Simulation summary

formula & symmetry & case & method & cell volume per atom [A^3/atom] & measured \\
\hline
trigonal ZrVNbN₃ & P3m1 & - & HSE06 & 10 & - \\
tetragonal LaRh₂PtB & P4/mmm & - & PBEsol & 15 & - \\
tetragonal Ta₄N₃ & I4/mmm & uniaxially strained by +0.8% along [001] & PBEsol & 12 & - \\
eta-AuSn₄ & Ccce & uniaxially strained by +1.6% along [100] & r²SCAN+SOC & 26 & unstrained AuSn4 (Aea2): volume 24.84 Å³/atom (diffraction) \\
tetragonal Ta₂Se & P4/nmm & - & BEEF-vdW & 20 & volume 18.67 Å³/atom (diffraction) \\
cubic TiTaNbIr & F4̄3m & ε_biax = -1% in the (001) plane & PET-MAD-S 1.6 (machine-learned potential) & 16 & - \\
monoclinic TaNb₂CN₂ & Cm & - & r²SCAN & 11 & - \\
layered lithium niobite & - & ε_biax = +1% in the (101̄0) plane & HISS & 10 & unstrained LiNbO2 (P63/mmc): volume 9.66 Å³/atom (diffraction) \\